r²SCAN+rVV10 run on ZrTi2Bi [P4_2/mmc, no. 131] finished: volume = 20 Å³ per atom
HSE06 hybrid DFT run on Mg3NiO4 [Pm-3m, no. 221] finished: volume = 9 Å³ per atom
r²SCAN+rVV10 run on ThNi2P2 [P4/nmm, no. 129] finished: volume = 15 Å³ per atom
r2SCAN meta-GGA run on Ta6MoFe [I4/mmm] finished: volume = 17 Å³ per atom
r2SCAN meta-GGA run on NiIrO4 [Cmmm] finished: volume = 10 Å³ per atom
r2SCAN meta-GGA run on Ba8Nb7O24 [P-3m1, no. 164] finished: volume = 14 Å³ per atom
r²SCAN+rVV10 run on In5SnAs3Te [P1, no. 1] finished: volume = 31 Å³ per atom
optB86b-vdW run on Pd3S4 [R-3m, no. 166] finished: volume = 17 Å³ per atom
r2SCAN meta-GGA run on InCr3Tc2Se8 [R-3m, no. 166] finished: volume = 22 Å³ per atom
r2SCAN meta-GGA run on Sc2SeO6 [P2_12_12_1, no. 19] finished: volume = 11 Å³ per atom
r2SCAN meta-GGA run on Rh3Ge5 [P2_1/c, no. 14] finished: volume = 16 Å³ per atom
r2SCAN meta-GGA run on Zr4Rh7Ge6 [Im-3m, no. 229] finished: volume = 16 Å³ per atom
r²SCAN+D4 run on HgNO2 [P2_1/c, no. 14] finished: volume = 17 Å³ per atom
r2SCAN meta-GGA run on ScCo2Sn2 [Pmmn] finished: volume = 18 Å³ per atom
r2SCAN meta-GGA run on WCoB [Pnma, no. 62] finished: volume = 10 Å³ per atom [experiment: volume = 10.20 Å³/atom (diffraction)]
r2SCAN meta-GGA run on CuHgTeI [Pna21] finished: volume = 32 Å³ per atom
HSE06+D3 run on BeHCl [Cmc2_1, no. 36] finished: volume = 14 Å³ per atom
r²SCAN+rVV10 run on AgZnInTe3 [Cm] finished: volume = 32 Å³ per atom
r²SCAN+rVV10 run on YBi3Se6 [R-3, no. 148] finished: volume = 31 Å³ per atom
r2SCAN meta-GGA run on Pt2Ge [I4/mmm, no. 139] finished: volume = 17 Å³ per atom
r2SCAN meta-GGA run on TaNb3V4O20 [Pm, no. 6] finished: volume = 16 Å³ per atom
r2SCAN meta-GGA run on PdAsS [P2_13, no. 198] finished: volume = 18 Å³ per atom [experiment: volume = 17.56 Å³/atom (diffraction)]
HSEsol run on MgZn2Se3 [Cmc2_1, no. 36] finished: volume = 24 Å³ per atom
r2SCAN meta-GGA run on Y3Ni4Ga4 [Immm] finished: volume = 18 Å³ per atom
r2SCAN meta-GGA run on ordered Hf0.5Zr0.5Mo2 [F-43m, no. 216] finished: volume = 18 Å³ per atom
r²SCAN+U run on huntite-type GdCr3(BO3)4 finished: volume = 10 Å³ per atom
r²SCAN+U run on SrFe2(SeO3)4 [P2/m, no. 10] finished: volume = 15 Å³ per atom
r²SCAN+U run on TlCu5V3O13 [P-1, no. 2] finished: volume = 12 Å³ per atom [experiment: volume = 12.24 Å³/atom (diffraction)]
r2SCAN meta-GGA run on DyFe5B2 [Immm, no. 71] finished: volume = 12 Å³ per atom
r²SCAN+rVV10 run on CuHg2Te3 [Imm2, no. 44] finished: volume = 31 Å³ per atom
DFT (PBEsol) run on NiAs-type PdSb finished: volume = 20 Å³ per atom [experiment: volume = 20.10 Å³/atom (diffraction)]
r2SCAN meta-GGA run on TiMn2Al5 [I4/mmm, no. 139] finished: volume = 15 Å³ per atom